crystal  symmetry  system  experimental value  functional  mean atomic volume [A^3/atom]
TbZr2Co9  R-3m, rhombohedral  -  -  r2SCAN meta-GGA  14
farringtonite (Mg3(PO4)2)  -  -  volume = 10.99 Å³/atom (diffraction)  r2SCAN meta-GGA  12
Zr4Ta4N11  C2/m, monoclinic  -  -  r2SCAN meta-GGA  14
Ta3Nb3Pb2  P4mm  -  -  r2SCAN meta-GGA  21
RbK2VSe3S  Pnma, orthorhombic  -  -  r2SCAN+rVV10  30
Cu3Pt3Ru4Ir2O24  Immm  -  -  r2SCAN meta-GGA  10
Sr3Ga2O6  I4/mmm, tetragonal  -  -  r2SCAN meta-GGA  14
Y4Bi4AuRhSn6O28  P1  -  -  r2SCANh  13
Pa2CF  R-3m, rhombohedral  -  -  r2SCAN+rVV10  16
ScTiN2  P6_3/mmc, hexagonal  -  -  r2SCAN meta-GGA  10
Sc2AsP  Fd-3m  -  -  r2SCAN meta-GGA  20
LuNiB4  Pbam, orthorhombic  -  -  r2SCAN meta-GGA  9
Y4Bi4Sn6RuWO28  P1, triclinic  -  -  r2SCANh  13
Ba15LaAcSn15O48  P1, triclinic  spin polarization neglected  -  B3LYP  15
Tl15Sr16AuBr32Cl16  P1, triclinic  -  -  r2SCAN+rVV10  33
Y2Ti(AsF6)4F6  P-1, triclinic  -  -  r2SCAN meta-GGA  14
Zn2AlVN4  Pc, monoclinic  -  -  r2SCAN meta-GGA  11
Ni7PdGa16S32  C2/m, monoclinic  -  -  r2SCAN+rVV10  20
CaSc8SiS10  P-1, triclinic  -  -  r2SCAN meta-GGA  20
Ac2TeS2  P-3m1, trigonal  -  -  r2SCAN+rVV10  33
CsRu2Si2  I4/mmm  -  -  r2SCAN meta-GGA  25
Sr3Ru2O7  Ccce  -  Sr3Ru2O7 (I4/mmm): volume = 12.96 Å³/atom (diffraction)  r2SCAN meta-GGA  13
NaSr(BF4)(SO4)  Pmmn, orthorhombic  -  -  HSE06 hybrid DFT  14
Ag2MgSn2Cl8  C2/m, monoclinic  -  -  r2SCAN+rVV10  25